DFT results

With PET-OMat-S (machine-learned potential), we obtain for a Vac_Pd^0 center (site 2 of 2) in NiPdGe in Pmn2_1 (24-atom cell, from the pure elements) a formation energy of 0.94 eV.
Calculations on a Sn_Al center in C15 Al2Ca in Fd-3m (1 in 16) with r2SCAN meta-GGA yield a lattice constant a of 8.025 Å, a mean distance from the doped site to its 6 nearest neighbours of 2.931 Å and a change in volume per atom of 1.458 %.
With optB88-vdW, we obtain for the (110) face of TeSe in P4/mmm (8.6 Å film) a work function of 4.89 eV.
With DFT (PBE), we obtain for the (010) face of AuCoSi2 in Pmn2_1 (11.0 Å film) a density of states within about 0.2 eV of the Fermi level of 0.349 states/eV per atom.
With PBE+D4, we obtain for the (11-20) surface of GaBP2 in P3m1 (3.5 Å film) (remark: doubtful: it includes the strain energy of another functional's geometry) a surface energy of 0.73 J/m2.
With rVV10, we obtain for PbBr2 in P63mc a calculated band gap of 2.24 eV. As measured, PbBr2 (Pnma) has an optical gap of 3.97 eV (8 K, polarized reflectance).
Calculations on a Vac_Si^0 center in ZnSiO3 in R32 (40-atom cell) with DFT (PBE) yield a mean outward shift of the defect site's first shell of neighbours of 0.246 Å and a largest shift of a host atom of 0.329 Å.
With PBEsol+D3(BJ), we obtain for the (11-20) face of Cd2AsCl in P3m1 (8.9 Å film) a calculated smallest direct gap of 0.691 eV.